revPBE+D3 run on CeRhIn₅ in P4/mmm finished: cell parameter a = 4.632 Å, c lattice constant = 7.456 Å; vs experimental value: a = 4.653, c = 7.538 Å (tetragonal HoCoGa5 type, single crystal, powder x-ray diffraction)
r2SCAN run on B2 nickel monoaluminide in Pm3̄m finished: formation energy from the elements = -0.67 eV/atom; vs experimental value: formation enthalpy = -117.6 kJ/mol (298 K, solid alloy from solid Ni and Al)
PBE run on Cu3CdTi4O12 in Im-3 (remark: of the electrons alone, at long wavelengths) finished: index of refraction (n) = 3.28, birefringence δ = 0.000
diffusion Monte Carlo run on AlOCl in Pmmn, on the r2SCAN+rVV10 structure finished: crystal cohesive energy = 5.21 eV/atom
r2SCANh, Reuss's bound, as under hydrostatic pressure run on Be4Si2O7(OH)2 in Cmc21 finished: K0 = 74 GPa; vs experimental value: bulk modulus = 70 GPa (bertrandite, single crystal, isothermal, static compression)
PBEsol run on tetragonal lead tungstate finished: electronic part of the relative permittivity (εel) = 5.05; vs experimental value: electronic permittivity = 4.3 (single crystal, in the basal plane, 293 K, infrared reflectivity oscillator fit)
PBE+D3 run on pyrochlore KOs₂O₆ finished: spin magnetic moment μS on the osmium atom = 0.00 μ_B
PBE run on MgIn2S4 in Imma finished: modulus of elasticity in shear (isotropic) = 25.9 GPa, E (polycrystalline average) = 68.7 GPa, isotropic Poisson's ratio = 0.325
G0W0 and the Bethe-Salpeter equation, for the lowest exciton, which may be dark or indirect run on Pb₂NbO₂(SeO₃)₂Cl in P2₁, single point on the r2SCAN geometry (remark: estimated for the indirect exciton, with the direct one at 3.87 eV) finished: calculated optical gap = 3.80 eV; vs experimental value: Pb2NbO2(SeO3)2Cl (monoclinic): band gap = 3.67 eV
PBE run on Cs2Ag2TiS4 in P42/mcm finished: cell parameter a = 6.096 Å, c lattice constant = 14.008 Å; vs experimental value: a = 6.024, c = 13.566 Å (153 K, X-ray diffraction)
revPBE run on LaAgSb₂ in P4/nmm finished: formation energy from the elements = -0.73 eV/atom
HSEsol run on D8m pentavanadium trisilicide finished: magnetization M = 0.00 μB/atom